gallium antimonide (GaSb) in P4/mmm | MACE-MPA-0 (machine-learned potential) | ΔEf 0.09 eV/atom [expt.: GaSb (F-43m): formation enthalpy -43.9 kJ/mol (298 K)]
Hf3ZrO8 in Pmm2 | MACE-MPA-0 (machine-learned potential) | ΔEf -3.64 eV/atom
Cd2F6Pb in I4/mmm | PBE | ΔEf -2.21 eV/atom
ZrTiO4 in C2/m | r2SCAN | ΔEf -3.47 eV/atom [expt.: ZrTiO4 (Pbcn): formation enthalpy -2024.1 kJ/mol (298 K)]
BaO6SnTi2 in Pmm2 | SevenNet-0 (machine-learned potential) | ΔEf -2.72 eV/atom
HfO6Sn2Ti in Amm2 | PBE | ΔEf -2.40 eV/atom
GaMn6Sn in P-6m2 | r2SCAN (remark: doubtful: it includes the strain energy of another functional's geometry) | ΔEf 0.20 eV/atom
Al2PSb in R-3m | rev-vdW-DF2 (remark: doubtful: it includes the strain energy of another functional's geometry) | ΔEf -0.18 eV/atom
Ga2MnSi in Fm-3m | PET-OMat-S (machine-learned potential) (remark: not the ground state) | ΔEf 0.32 eV/atom
MgO2Sn in P4/nmm | PBEsol (remark: doubtful: it includes the strain energy of another functional's geometry) | ΔEf -1.79 eV/atom
Ge2NiTm in Immm | PBE | ΔEf -0.68 eV/atom
Na2La2Si3O10 in I4/mmm | r2SCAN+D3(BJ) | ΔEf -3.01 eV/atom
Ag3In in Cmmm | LDA (remark: doubtful: it includes the strain energy of another functional's geometry) | ΔEf 0.14 eV/atom
O5SbTa in P2/m | LDA (remark: doubtful: it includes the strain energy of another functional's geometry) | ΔEf -2.32 eV/atom
ErGe6Mn6 in P6/mmm | PBE | ΔEf -0.31 eV/atom
Br5IRb2SnSr in Pmmm | PBE+D3(BJ) (remark: doubtful: it includes the strain energy of another functional's geometry) | ΔEf -1.82 eV/atom
CuInNi2 in F-43m | LDA | ΔEf 0.01 eV/atom
AlAs2Bi2Ga3 in P3m1 | PBE | ΔEf -0.11 eV/atom
α-strontium disilicide | PBE | ΔEf -0.37 eV/atom [expt.: SrSi2 (I41/amd): formation enthalpy -120.9 kJ/mol (298 K, Knudsen effusion mass spectrometry and weight loss)]
Ge2HfSi2Ta3 in Pm | optB86b-vdW | ΔEf -0.31 eV/atom
O12SnZn3Zr4 in Im-3 | PBEsol | ΔEf -2.58 eV/atom
Zn3In2S6 in P3m1 | PBE+D3(BJ) | ΔEf -0.73 eV/atom
Hg5S4Se in Immm | SCAN (remark: doubtful: it includes the strain energy of another functional's geometry) | ΔEf 0.00 eV/atom
HfO6SnSr2 in Fm-3m | r2SCAN | ΔEf -3.05 eV/atom